First-principles data

Crystal & Symmetry & Case & measured & Functional & Remark & Result \\
\hline
rhombohedral ClHK$_2$ & R$\bar{3}$m & neutral missing potassium atom (VK), 28-atom supercell & - & PBE & - & theoretical largest spacing between adjacent energy levels near the Fermi level 3.858 eV; theoretical E$_{gap}$ (HOMO-LUMO) 0.000 eV \\
monoclinic Al$_4$As$_2$PSb & Pm & neutral aluminum-on-arsenic antisite (AlAs) (site 1 of 2), 32-atom supercell, elemental reference states & - & LAK & doubtful: it includes the strain energy of another functional's geometry & formation energy E$_f$ 3.8 eV \\
low quartz (silicon(IV) oxide) & - & neutral missing silicon atom (VSi), 27-atom supercell & - & PBEsol & - & average outward movement of the atoms coordinating the defect site -0.151 Å; largest displacement of a host atom 0.535 Å \\
orthorhombic GeO$_4$Ti (010) surface & Cmmm & 9.6 Å thick & - & PBE & - & EA 6.7 eV \\
monoclinic As$_2$GaIn$_3$Sb$_2$ (010) surface & Cm & 8.8 Å thick & - & r2SCAN & - & IP 5.0 eV \\
WVS4 & P-6m2 & - & - & PBE+D3(BJ) & - & electronic DOS in a window of about ±0.4 eV centered on the Fermi energy 0.283 states/eV per atom; spin polarisation in the vicinity of the Fermi level -19.76 %; largest local spin magnetic moment μ$_{spin}$ 0.734 μ_B \\
trigonal HfSeTe & P3m1 & atomically thin sheet, 4 ML & - & LDA & - & electronic DOS in a window of about ±0.2 eV centered on the Fermi energy 0.233 states/eV per atom \\
Ga2TeSe & R3m & sheet, 2 layers & GaTe0.5Se0.5 (alloy, monoclinic, C2/m): band gap = 1.8 eV (nanostructure, photoluminescence) & HSE06@PBE & - & theoretical band gap 1.6 eV \\
hexagonal Cr$_2$P$_3$W (11$\bar{2}$0) surface & P$\bar{6}$m2 & 7.8 Å thick & - & PBEsol & doubtful & surface energy 2.8 J/m² \\
tetragonal HfO$_6$RuSr$_2$ & I4/m & - & - & PBEsol & - & cell length a 5.616 Å; c-axis length 8.038 Å \\
O3-sodium cobalt oxide (11$\bar{2}$0) surface & R$\bar{3}$m & 8.7 Å thick & - & r2SCAN & - & nearest-neighbor distance averaged over all atoms 1.974 Å; film thickness t from the outermost nuclear positions 7.825 Å; shortest interatomic distance d$_{min}$ 1.817 Å \\
Ga$_2$SSe & - & atomically thin sheet & - & PBEsol+D3(BJ) & doubtful & EA 3.7 eV \\